Experiment gives unstrained Bi2WO6 (Pca21) a volume of 13.53 Å³/atom (296 K, diffraction). At the DFT-r2SCAN level, bismuth tungstate (Aea2, no. 41) (under biaxial strain of -4.5% in the (001) plane) shows a V/N of 13.0 Å3/atom.
According to DFT-PBEsol, NaInAs (C2/m) has a V/N of 24.6 Å3/atom.
According to DFT-r2SCAN, Co5In2Ni (R3m) has a V/N of 13.6 Å3/atom.
According to TM, intermetallic Ir3PtAl4 (R-3m, no. 166) has a V/N of 13.6 Å3/atom.
According to DFT-PBEsol, ordered Hf0.75Ti0.25O2 (R-3m, no. 166) (pressurized to 15 GPa) has a V/N of 9.7 Å3/atom.
At the PET-OMat-S (machine-learned potential) level, TaNb2Cr2N5 (Imm2) (at 5 GPa) shows a V/N of 10.0 Å3/atom.
At the SevenNet-0 (machine-learned potential) level, BaRu2SnO6 (barium ruthenium tin oxide) (P4/mmm, no. 123) shows a V/N of 12.9 Å3/atom.
At the EAM (force field) level, intermetallic Co4Ni (Immm, no. 71) (under biaxial strain of +0.8% in the (100) plane) shows a V/N of 11.8 Å3/atom.
According to DFT-r2SCAN, Y7LuC3N (R3m, no. 160) (pressurized to 1.5 GPa) has a V/N of 21.7 Å3/atom.
When unstrained RbUO3Cl (P21/m) is measured, the volume is 20.88 Å³/atom (296 K, diffraction). At the PET-OMat-S (machine-learned potential) level, RbUO3Cl (P21/m, no. 11) (+3% strain applied along the [100] axis) shows a V/N of 22.5 Å3/atom.
At the DFT (LDA) level, Sr3BiO6 (strontium bismuth oxide) (R-3, no. 148) (+0.5% strain applied along the [0001] axis) shows a V/N of 16.1 Å3/atom.
According to DFT-r2SCAN, Cu2ZnGeSTe3 (Amm2, no. 38) (pressurized to 3 GPa) has a V/N of 23.8 Å3/atom.